Simulation summary

We ran PBEsol on substitutional cadmium on the gallium site in Ga<sub>2</sub>Sc<sub>2</sub>YN<sub>5</sub> in R-3m, no. 166 (on 1 of 6 sublattice sites) and found that its substitution energy is 2.53 eV.

When substitutional silicon on the aluminum site in NaCl-type AlAs (on 1 of 16 sublattice sites) is calculated with LDA, the density of states within about 0.4 eV of the Fermi level is 0.386 states/eV per atom.

We ran PBE on a free-standing 2D crystal of ordered W<sub>0.5</sub>Mo<sub>0.5</sub>O<sub>2</sub> in Cm, no. 8 (5-layer) and found that its ionization energy is 6.33 eV.

When a (110)-cut slab of SnSe (thickness ≈ 11 Å) is calculated with PBEsol (remark: doubtful: the k-mesh, or the interpolation on it, may be too coarse), the work function is 4.09 eV.

When InGaAsBi in R3m, no. 160 is calculated with PET-OMat-S (machine-learned potential), the elastic constant C44 is 19.74 GPa, the Poisson's ratio (Hill average) is 0.266, the longitudinal speed of sound in a polycrystal is 3.391 km/s, the transverse speed of sound in a polycrystal is 1.915 km/s and the elastic Debye temperature is 200.7 K.

When the (100) surface of TiCd in P4/nmm (8.6 Å film) is calculated with PBEsol, the density of states within about 0.2 eV of the Fermi level is 1.050 states/eV per atom.

When a neutral magnesium self-interstitial in Bi<sub>2</sub>Mg<sub>2</sub>Sr in P-3m1, no. 164 (supercell size: 30 atoms) is calculated with r2SCAN, the largest spin moment on one atom is 0.000 μB.

When AlSc<sub>3</sub>(111) surface in Pm-3m, no. 221 (10.1 Å thick) is calculated with LDA, the density of states within about 0.2 eV of the Fermi level is 1.586 states/eV per atom.

When a (100)-cut slab of AlAu (~13 Å thick, outermost Al replaced by Pb) is calculated with PBEsol (remark: doubtful), the density of states within about 0.2 eV of the Fermi level is 0.357 states/eV per atom.

When zincblende Si<sub>0.5</sub>Ge<sub>0.5</sub>(110) surface (H-capped slab of thickness 7.8 Å) is calculated with PET-MAD-S 1.6 (machine-learned potential), the surface energy relative to the bulk and H2 molecules is 0.316 J/m².

Experiment gives BN (phase not stated) a formation enthalpy of -254.1 kJ/mol (298 K). When BN in P-6m2, no. 187 is calculated with MACE-MPA-0 (machine-learned potential) (remark: doubtful: it includes the strain energy of another functional's geometry), the formation energy is -1.33 eV/atom.

In experiments on bulk GaS (P63/mmc), the smallest direct gap is 2.92 eV (modulated reflectance at room temperature). When a free-standing 2D crystal of 2H-GaS (3-layer) is calculated with HSE06, the calculated smallest direct gap is 2.949 eV.

We ran vdW-DF-C09 on L11 CuPt(10-10) surface in R-3m, no. 166 (6.3 Å thick) (remark: doubtful: it includes the strain energy of another functional's geometry) and found that its surface energy is 2.54 J/m2.

When ordered In<sub>0.25</sub>Ga<sub>0.75</sub>P<sub>0.5</sub>Sb<sub>0.5</sub> in Cm, no. 8 is calculated with PBEsol, the formation energy is -0.19 eV/atom.

We ran PBEsol on neutral antisite aluminum on the gallium sublattice in ordered Sc<sub>0.25</sub>Ga<sub>0.25</sub>Al<sub>0.5</sub>N in P3m1, no. 156 (supercell size: 32 atoms) and found that its mean outward shift of the defect site's first shell of neighbours is -0.046 Å and its largest shift of a host atom is 0.048 Å.

We ran r2SCAN on neutral antisite manganese on the rhodium sublattice in RhMnLiO<sub>4</sub> in Imma, no. 74 (supercell size: 28 atoms) and found that its net spin moment of the cell is 14.06 μB and its largest spin moment on one atom is 2.757 μB.

When LiO (P63/mmc) is measured, a = 3.164, c = 7.724 Å (diffraction) and the density is 2.363 g/cm³ (hexagonal). When hexagonal LiO is calculated with PBE, the lattice constant a is 3.159 Å, the lattice constant c is 7.679 Å, the density is 2.296 g/cm³, the mean distance to the nearest neighbour is 1.808 Å and the mean distance from O to its nearest neighbour is 1.549 Å.

In the lab, Zr (α (hcp), P63/mmc) shows a mean surface energy of 1.9 J/m². When omega-Zr(0001) surface in P6/mmm, no. 191 (14.5 Å thick) is calculated with vdW-DF-cx (remark: doubtful: it includes the strain energy of another functional's geometry), the surface energy is 2.46 J/m2.

When L10 GaMn(101) surface (8.7 Å thick) is calculated with PBEsol (remark: doubtful: it includes the strain energy of another functional's geometry), the surface energy is 1.68 J/m2.

We ran PBE+D3 on Cu<sub>3</sub>InO<sub>2</sub>(0001) surface in R-3m, no. 166 (9.7 Å thick) (remark: doubtful: it includes the strain energy of another functional's geometry) and found that its surface energy is 0.44 J/m2.

We ran PBE on ordered Hf<sub>0.5</sub>Zr<sub>0.5</sub>RuSb(11-20) surface in R3m, no. 160 (4.4 Å thick) and found that its density of states within about 0.2 eV of the Fermi level is 0.904 states/eV per atom.

We ran PET-OMAD-S (machine-learned potential) on OsSbS(001) surface in P2<sub>1</sub>/c, no. 14 (5.8 Å thick) and found that its surface energy is 1.20 J/m2.

We ran LDA on Ge<sub>2</sub>SiC in Pmn2<sub>1</sub>, no. 31 and found that its density of states within about 0.4 eV of the Fermi level is 0.259 states/eV per atom.

When AlAg(11-20) surface in R-3m, no. 166 (4.4 Å thick) is calculated with PET-OMat-S (machine-learned potential), the surface energy is 0.92 J/m2.